compound	space group	method	remark	result	lab value
Zn6Zr2Sc	P6/mmm	PET-MAD-S 1.6 (machine-learned potential)	-	elastic constant C44 51.09 GPa; Poisson's ratio (Hill average) 0.273; longitudinal speed of sound in a polycrystal 4.736 km/s; transverse speed of sound in a polycrystal 2.644 km/s; elastic Debye temperature 340.6 K	-
Cu3Ag	R-3m	EAM (force field)	-	elastic constant C44 37.64 GPa; Poisson's ratio (Hill average) 0.350; longitudinal speed of sound in a polycrystal 4.735 km/s; transverse speed of sound in a polycrystal 2.275 km/s; elastic Debye temperature 321.0 K	-
Mo4VTa5	P4/mmm	SevenNet-0 (machine-learned potential)	-	elastic constant C44 34.86 GPa; Poisson's ratio (Hill average) 0.417; longitudinal speed of sound in a polycrystal 4.614 km/s; transverse speed of sound in a polycrystal 1.736 km/s; elastic Debye temperature 229.4 K	-
FeCo4Ni2	R3m	MACE-MPA-0 (machine-learned potential)	-	elastic constant C44 61.67 GPa; Poisson's ratio (Hill average) 0.315; longitudinal speed of sound in a polycrystal 5.651 km/s; transverse speed of sound in a polycrystal 2.939 km/s; elastic Debye temperature 438.6 K	-
TiMnGaC	P63mc	MACE-MPA-0 (machine-learned potential)	-	elastic constant C44 82.22 GPa; Poisson's ratio (Hill average) 0.215; longitudinal speed of sound in a polycrystal 6.039 km/s; transverse speed of sound in a polycrystal 3.639 km/s; elastic Debye temperature 519.3 K	-
V7Si	I4/mmm	MACE-MPA-0 (machine-learned potential)	-	elastic constant C44 49.21 GPa; Poisson's ratio (Hill average) 0.376; longitudinal speed of sound in a polycrystal 6.428 km/s; transverse speed of sound in a polycrystal 2.870 km/s; elastic Debye temperature 409.4 K	-
BiSrLi	P4/nmm	HSE12	-	elastic constant C44 25.24 GPa; Poisson's ratio (Hill average) 0.207; longitudinal speed of sound in a polycrystal 3.315 km/s; transverse speed of sound in a polycrystal 2.015 km/s; elastic Debye temperature 215.2 K	-
IrKF6	R-3m	DFT-PBEsol	-	elastic constant C44 5.19 GPa; largest spin moment on one atom 0.987 μB; Poisson's ratio (Hill average) 0.339; longitudinal speed of sound in a polycrystal 2.323 km/s; transverse speed of sound in a polycrystal 1.146 km/s; elastic Debye temperature 154.0 K	-
AuRuTi2	P4/mmm	PET-OMat-S (machine-learned potential)	-	elastic constant C44 59.79 GPa; Poisson's ratio (Hill average) 0.355; longitudinal speed of sound in a polycrystal 4.799 km/s; transverse speed of sound in a polycrystal 2.273 km/s; elastic Debye temperature 302.1 K	-
PtLaGe3	I4mm	SevenNet-l3i5 (machine-learned potential)	-	elastic constant C44 15.86 GPa; Poisson's ratio (Hill average) 0.406; longitudinal speed of sound in a polycrystal 3.683 km/s; transverse speed of sound in a polycrystal 1.464 km/s; elastic Debye temperature 179.8 K	-
Al4PAs2Sb	I-4	GFN1-xTB (tight binding)	-	elastic constant C44 36.29 GPa; highest zone-centre vibration of the computed cell 400.4 cm⁻¹; Poisson's ratio (Hill average) 0.326; Vickers hardness (empirical estimate) 4.170 GPa; longitudinal speed of sound in a polycrystal 5.292 km/s; transverse speed of sound in a polycrystal 2.690 km/s	-
Mn2W	P63/mmc	PET-OMat-S (machine-learned potential)	-	elastic constant C44 94.23 GPa; Poisson's ratio (Hill average) 0.328	-
chalcopyrite ZnSiAs2	I-42d	PET-OMAD-S (machine-learned potential)	-	elastic constant C44 57.77 GPa; Poisson's ratio (Hill average) 0.245; longitudinal speed of sound in a polycrystal 5.235 km/s; transverse speed of sound in a polycrystal 3.042 km/s; elastic Debye temperature 362.0 K	Debye temperature = 346.6 K (calorimetric, T to 0 K, heat capacity)
MnLiNaI4	I-4	PET-OMat-S (machine-learned potential)	-	elastic constant C44 2.86 GPa; Poisson's ratio (Hill average) 0.349; longitudinal speed of sound in a polycrystal 1.607 km/s; transverse speed of sound in a polycrystal 0.775 km/s; elastic Debye temperature 74.14 K	-
HfAl2MgO6	R3	MACE-MPA-0 (machine-learned potential)	-	elastic constant C44 85.99 GPa; highest zone-centre vibration of the computed cell 690.7 cm⁻¹; Poisson's ratio (Hill average) 0.266; longitudinal speed of sound in a polycrystal 7.061 km/s; transverse speed of sound in a polycrystal 3.984 km/s; elastic Debye temperature 612.5 K	-
W5Ti2	R-3m	EAM (force field)	-	elastic constant C44 101.2 GPa; Poisson's ratio (Hill average) 0.281	-
Sn4Ni15Sb	P4/mmm	PET-OMat-S (machine-learned potential)	-	elastic constant C44 89.89 GPa; Poisson's ratio (Hill average) 0.304	-
RhIrLaAs2	P4/nmm	MACE-MPA-0 (machine-learned potential)	-	elastic constant C44 45.76 GPa; Poisson's ratio (Hill average) 0.354; longitudinal speed of sound in a polycrystal 4.278 km/s; transverse speed of sound in a polycrystal 2.033 km/s; elastic Debye temperature 254.8 K	-
TiAuAl2	P4/mmm	PET-OMat-S (machine-learned potential)	-	elastic constant C44 70.26 GPa; Poisson's ratio (Hill average) 0.280	-
ZrSc2Mg2	I4/mmm	PET-OMAD-S (machine-learned potential)	-	elastic constant C44 42.50 GPa; Poisson's ratio (Hill average) 0.272; longitudinal speed of sound in a polycrystal 4.886 km/s; transverse speed of sound in a polycrystal 2.733 km/s; elastic Debye temperature 319.6 K	-
Co2YGe2	P4/nmm	MACE-MPA-0 (machine-learned potential)	-	elastic constant C44 56.90 GPa; Poisson's ratio (Hill average) 0.338; longitudinal speed of sound in a polycrystal 5.079 km/s; transverse speed of sound in a polycrystal 2.514 km/s; elastic Debye temperature 333.8 K	Co2YGe2 (I4/mmm): Debye temperature = 400 K (single crystal, calorimetric, relaxation calorimetry)
AuPd2Pt	C2/m	PET-OMat-S (machine-learned potential)	-	elastic constant C44 35.53 GPa; Poisson's ratio (Hill average) 0.392; longitudinal speed of sound in a polycrystal 3.815 km/s; transverse speed of sound in a polycrystal 1.608 km/s; elastic Debye temperature 215.0 K	-
SrGa2Si2	P-3m1	PET-OMat-S (machine-learned potential)	-	elastic constant C44 6.67 GPa; Poisson's ratio (Hill average) 0.370; longitudinal speed of sound in a polycrystal 4.058 km/s; transverse speed of sound in a polycrystal 1.843 km/s; elastic Debye temperature 217.0 K	-
Cu2MgCaP2	P-3m1	PET-OMAD-S (machine-learned potential)	-	elastic constant C44 39.34 GPa; Poisson's ratio (Hill average) 0.245; longitudinal speed of sound in a polycrystal 5.941 km/s; transverse speed of sound in a polycrystal 3.454 km/s; elastic Debye temperature 449.7 K	-
SrMn2Ge2	Fmmm	SevenNet-l3i5 (machine-learned potential)	doubtful: it relaxed to a cell whose proportions differ from the given one's by over 8%	elastic constant C44 41.27 GPa; Poisson's ratio (Hill average) 0.241; longitudinal speed of sound in a polycrystal 3.984 km/s; transverse speed of sound in a polycrystal 2.325 km/s; elastic Debye temperature 286.5 K	SrMn2Ge2 (I4/mmm): Debye temperature = 346 K (polycrystal, calorimetric, linear Cp/T vs T^2 fit below 4 K)
CoMoVTi	P4mm	MACE-MPA-0 (machine-learned potential)	-	elastic constant C44 43.34 GPa; Poisson's ratio (Hill average) 0.371; longitudinal speed of sound in a polycrystal 6.080 km/s; transverse speed of sound in a polycrystal 2.749 km/s; elastic Debye temperature 383.6 K	-
HgZr	P4/mmm	MACE-MPA-0 (machine-learned potential)	-	elastic constant C44 65.83 GPa; Poisson's ratio (Hill average) 0.317; longitudinal speed of sound in a polycrystal 3.679 km/s; transverse speed of sound in a polycrystal 1.906 km/s; elastic Debye temperature 228.4 K	-
MnFe2PtNi2	P4mm	PET-OMat-S (machine-learned potential)	not the ground state	elastic constant C44 102.5 GPa; Poisson's ratio (Hill average) 0.312; longitudinal speed of sound in a polycrystal 4.998 km/s; transverse speed of sound in a polycrystal 2.611 km/s; elastic Debye temperature 374.8 K	-
FeRuZrSc	F-43m	DFT-PBEsol	-	elastic constant C44 58.87 GPa; Poisson's ratio (Hill average) 0.307; longitudinal speed of sound in a polycrystal 5.837 km/s; transverse speed of sound in a polycrystal 3.081 km/s; elastic Debye temperature 410.1 K	-
CoLaBN	P4/nmm	MACE-MPA-0 (machine-learned potential)	-	elastic constant C44 52.65 GPa; Poisson's ratio (Hill average) 0.308; longitudinal speed of sound in a polycrystal 5.599 km/s; transverse speed of sound in a polycrystal 2.948 km/s; elastic Debye temperature 420.5 K	-
NiPt2CoFe6	P4mm	SevenNet-l3i5 (machine-learned potential)	-	elastic constant C44 77.59 GPa; Poisson's ratio (Hill average) 0.371; longitudinal speed of sound in a polycrystal 4.602 km/s; transverse speed of sound in a polycrystal 2.085 km/s; elastic Debye temperature 300.5 K	-
Al2In3P4Sb	R3m	PET-OMAD-S (machine-learned potential)	-	elastic constant C44 27.09 GPa; Poisson's ratio (Hill average) 0.292; Vickers hardness (empirical estimate) 4.600 GPa; longitudinal speed of sound in a polycrystal 4.925 km/s; transverse speed of sound in a polycrystal 2.671 km/s; elastic Debye temperature 303.2 K	-